Formula; Space group; Case; experimental value; Theory; Remark; Result
WMoCo6; P-6m2; -; -; EAM (force field); -; lowest optical phonon at the zone centre (negative if imaginary) -90.00 cm⁻¹
Sb2O; #64; pressurized to 6 GPa; -; PBEsol; -; density of states within about 0.4 eV of the Fermi level 0.174 states/eV per atom
ZrNb3O8; #21; -; -; MACE-MPA-0 (machine-learned potential); -; formation energy -2.79 eV/atom
NiAgAl3; #156; biaxially strained by +1.2% in the (0001) plane; -; PET-OMAD-S (machine-learned potential); -; "energy relative to the unstrained cell 3.144 meV/atom; mean in-plane stress, positive in tension 2.677 GPa"
matlockite-type BaFBr; P4/nmm; -; volume = 25.20 Å³/atom (diffraction); PBEsol; -; volume 24.4 Å³/atom
Ba2SiVS6; #164; keeping the Ba2TiVS6 lattice; -; PBE; -; magnetic moment 0.10 μB/atom
Ga2S3; #44; -; Ga2S3 (Cc): volume = 21.34 Å³/atom (294 K, diffraction); PET-OMAD-S (machine-learned potential); -; volume 21.3 Å³/atom
PbGeSeTe; #160; -; -; MACE-MPA-0 (machine-learned potential); -; "elastic constant C44 17.11 GPa; Poisson's ratio (Hill average) 0.285; longitudinal speed of sound in a polycrystal 2.718 km/s; transverse speed of sound in a polycrystal 1.489 km/s; elastic Debye temperature 160.2 K"
GaP; -; -; highest zone-centre phonon = 364.2 cm⁻¹ (far-infrared ellipsometry); r²SCAN+D3(BJ)-ATM; without LO-TO splitting; highest zone-center phonon 364 cm-1
ordered AlAs0.5Sb0.5; #115; uniaxial strain ε = +2% along [110]; -; PBE+D3(BJ); -; volume 26.0 Å³/atom
ordered Ge0.125Si0.875C; #156; -; -; PBE; -; volume 10.7 Å³/atom
L12 AuCu3; -; biaxially strained by +1.6% in the (001) plane; -; PBE; doubtful; mean Fermi velocity 8.332 10⁵ m/s
WCrO6; #123; keeping the WMoO6 lattice; -; PBE; -; spin polarisation near the Fermi level -46.48 %
zincblende Si0.5Ge0.5; #216; biaxially strained by +2.4% in the (110) plane; Si0.5Ge0.5 (alloy, amorphous): optical gap = 1.43 eV (film, hydrogenated a-Si,Ge:H, about 50 at.% Ge, magnetron sputtered, Tauc plot); LDA; -; calculated band gap 0.18 eV
ordered GaSe0.25S0.75; #6; -; -; PBEsol; doubtful; lattice constant a 5.395 Å
Ag3Cd; #194; uniaxial strain ε = -1.5% along [0001]; -; MACE-MPA-0 (machine-learned potential); -; volume 18.6 Å³/atom
Au5CuSn6; #164; -; -; SevenNet-l3i5 (machine-learned potential); -; formation energy -0.17 eV/atom
ordered W0.5Mo0.5Se2; #187; -; W0.5Mo0.5Se2 (monolayer, P63/mmc): optical gap = 1.57 eV (monolayer, 300 K, photoluminescence); rev-vdW-DF2; -; calculated band gap 0.86 eV
WMo5; P2/m; -; -; MACE-MPA-0 (machine-learned potential); -; volume 15.7 Å³/atom
TiN; -; -; -; r²SCAN; -; "density of states within about 0.2 eV of the Fermi level 0.405 states/eV per atom; mean Fermi velocity 7.416 10⁵ m/s"
AuScO2; #194; biaxially strained by +1.5% in the (0001) plane; -; HSE06; doubtful: the step to a band edge, which was taken from another method's bands, may not hold here; calculated smallest direct gap 3.246 eV
SrCaPb2O6; P4/mmm; -; -; MACE-MPA-0 (machine-learned potential); -; volume 15.5 Å³/atom
InScO3; R3c; -; -; PBE; -; electron effective mass 0.39 m_e
Mg2Cd2Se3Te; #8; -; -; PBE+D3(BJ); -; electron effective mass 0.14 m_e